Calculated properties

## TeP2O6F2 (P-3)
HSE06+D3 results
calculated smallest direct gap: 5.134 eV

## semseyite (Pb9Sb8S21)
DD-RSH-CAM results
calculated band gap: 2.23 eV
expt.: band gap = 1.5 eV (semseyite)

## Co2AlSi2 (P-3m1), (0001) biaxial strain, ε = -1%
MACE-MPA-0 (machine-learned potential) results
volume: 12.2 Å³/atom

## Mg2Sc6O (Fm-3m), at p = 3 GPa
HSE results
calculated band gap: 0.00 eV

## Ru5CuAl6 (Cmmm)
r²SCAN results
density: 7.663 g/cm³
mean distance to the nearest neighbour: 2.549 Å
lattice constant a: 4.183 Å
lattice constant b: 12.56 Å
lattice constant c: 6.030 Å
mean distance from the Cu site to its 8 nearest neighbours: 2.617 Å

## monoclinic AlNbO4 (C2/m), -0.8% uniaxial strain along [010]
AM05 results
hole mass (harmonic mean over directions): 2.761 m_e

## Cu2STe (I-42d)
DFT-LDA results
remark: doubtful: it includes the strain energy of another functional's geometry
formation energy: -0.14 eV/atom

## Hf2TlC (P63/mmc), -3% uniaxial strain along [0001]
r²SCAN results
lattice constant a: 3.349 Å
lattice constant c: 14.29 Å
density: 13.72 g/cm³
mean distance to the nearest neighbour: 2.468 Å
shortest distance from Hf to its first shell of neighbours: 2.267 Å
longest distance from Hf to its first shell of neighbours: 2.267 Å
expt.: unstrained Hf2TlC (Cr2AlC type (H-phase), P63/mmc): a = 3.32, c = 14.63 Å; unstrained Hf2TlC (M2AX (211 MAX phase), P63/mmc): density = 13.65 g/cm³ (theoretical density from lattice parameters)

## AuRhSe2 (P6_3/mmc), applied [0001]–[11-20] shear of +4.5%
r²SCAN results
calculated band gap: 0.32 eV

## MnB4 (Immm), applied [001]–[100] shear of +4.5%
GGA-PBEsol results
net magnetic moment: 0.11 μB/atom

## Pb7S5SeTe (R3m)
GGA-PBEsol results
remark: doubtful: the gap is so narrow that the bands may be inverted
hole mass (harmonic mean over directions): 0.105 m_e

## InAg2Sn4 (C2/m)
r²SCAN results
formation energy: 0.13 eV/atom

## RbPbRhF6 (F-43m), constrained to the RbBaRhF6 lattice
HSE results
calculated band gap: 3.85 eV

## Sc2GeO4 (Fd-3m)
mBJ results
hole mass (harmonic mean over directions): 1.372 m_e

## CsYCl2Br2 (R3m)
PET-OMat-S (machine-learned potential) results
volume: 35.2 Å³/atom

## Co2ZnSn4 (R-3m)
OFR2 results
remark: doubtful: it includes the strain energy of another functional's geometry
formation energy: -0.06 eV/atom

## SrZn6 (P4/mmm)
HSE results
calculated band gap: 0.00 eV

## K2NiPbO4 (P2/m), alternating spin-up and spin-down (010) planes
GGA-PBEsol results
volume: 13.8 Å³/atom

## Al6S2OSe6 (Imm2)
GGA-PBEsol results
hole mass (harmonic mean over directions): 1.567 m_e

## Ta3PdPt2 (P4/mmm)
HSE results
lowest optical phonon at the zone centre (negative if imaginary): 68.33 cm⁻¹

## AuFeIBr3 (P1)
r²SCAN+D3(BJ) results
formation energy: -0.59 eV/atom

## Ru3Ir2Co2 (R-3m)
r²SCAN+rVV10 results
remark: doubtful: it includes the strain energy of another functional's geometry
formation energy: 0.13 eV/atom

## Cu3Rh2PtNi2 (Cm)
PET-OMat-S (machine-learned potential) results
shear modulus (Hill average): 76.59 GPa
Young's modulus (Hill average): 202.1 GPa
Poisson's ratio (Hill average): 0.319
longitudinal speed of sound in a polycrystal: 4.997 km/s
transverse speed of sound in a polycrystal: 2.576 km/s
elastic Debye temperature: 367.6 K

## In5GaP2As4 (P4mm), at 4.5 GPa
HSE12s results
density of states within about 0.4 eV of the Fermi level: 0.374 states/eV per atom

## Ca2ScBiSn2O9 (Cmmm)
GGA-PBEsol results
formation energy: -2.21 eV/atom

## NaCa2Fe2N3 (Cc)
PET-OMat-S (machine-learned potential) results
volume: 14.6 Å³/atom

## P4N6O (Pnnm)
r²SCAN+D4 results
mean electron effective mass: 0.63 m_e

## YCdAsO (P4/nmm), constrained to the YZnAsO lattice
r²SCAN results
mean electron effective mass: 0.94 m_e

## Ag2O3 (Fdd2), (100) biaxial strain, ε = -2%
GGA-PBEsol results
volume: 12.0 Å³/atom
expt.: unstrained Ag2O3 (Fdd2): volume = 12.36 Å³/atom (diffraction)

## Sr2Hg3ZnGa4 (P-4m2)
r²SCAN results
bulk modulus: 54 GPa

## Sc3Ni4Zn2 (C2/m)
r²SCAN results
elastic Debye temperature: 351.7 K

## TiHfIn (P4/nmm)
r²SCAN results
formation energy: -0.02 eV/atom